Formula; Symmetry; Case; Theory; Remark; Result; lab value
InAl3P4; P-4m2; -; DFT-PBEsol; doubtful; conduction-band effective mass 0.33 m0; -
BP (boron phosphide); P-6m2; -; DFT-HSE06; -; theoretical E_gap 0.00 eV; BP (F-43m): band gap 2.0 eV (300 K)
B2NP; P-4m2; -; DFT-PBE; -; heat of formation -0.29 eV per atom; -
bcc tantalum; -; biaxial ε∥ = -1.5%, (001) plane; DFT-r2SCAN; -; bulk resistivity at room temperature 13.9 micro-ohm cm; unstrained Ta (Im-3m): resistivity 12.3 μΩ cm (298 K, electrical conductivity)